r2SCAN+rVV10 gives Cs2S5Ti [P2_1] an E_f of -1.17 eV atom⁻¹.
r2SCAN gives ReTe3TlW2 [P2_1/m] (no spin) an E_f of -0.10 eV atom⁻¹.
mBJ predicts that orthorhombic Br3CsPb [Pnma] has a theoretical difference between the lowest direct gap and the fundamental band gap in mBJ of 0.07 eV.
r2SCAN predicts that B4CGeTa4 [R3m] has an atomic volume of 11.0 Å³/atom.
PBE predicts that MgFe2P2 [I4/mmm] has a crystal density of 5.07 g/cm3, an E_hull (compound itself excluded from the hull) of -13 meV per atom, an E_coh of 4.27 eV atom⁻¹ and a D(EF) of 0.57 per eV per atom.
HSE06 predicts that CuGaTe2 [Pna2_1] has a theoretical energy gap of 1.46 eV. As measured, CuGaTe2 (chalcopyrite, I-42d) has a band gap of 1.24 eV.
r2SCAN+U gives F6Rb3Ti [I4/mmm] (remark: the magnetic order is undecided) a maximum on-site magnetic moment of 0.71 Bohr magnetons, a volume magnetization μ0M of 0.06 T and an energy change from FM to the most stable non-FM ordering of 0.0 meV per magnetic atom.
r2SCAN predicts that Ti2Hg2C [P63/mmc] has a theoretical energy gap of 0.00 eV.
r2SCAN predicts that Br2Fe2O5Sr3 [I4/mmm] has an E_f of -2.42 eV atom⁻¹.
r2SCAN+rVV10 gives Th6O3N3Te8 [P-4m2] (no spin) an E_f of -2.03 eV atom⁻¹.
PBE predicts that anti-K2NiF4-type Br2K4O has a magnetic moment of 0.00 μB per atom.
r2SCAN+U predicts that NaFeO2 [P41212] has an atomic volume of 13.9 Å³/atom. Measurements on NaFeO2 (Pna21) find a volume of 13.60 Å³/atom (diffraction).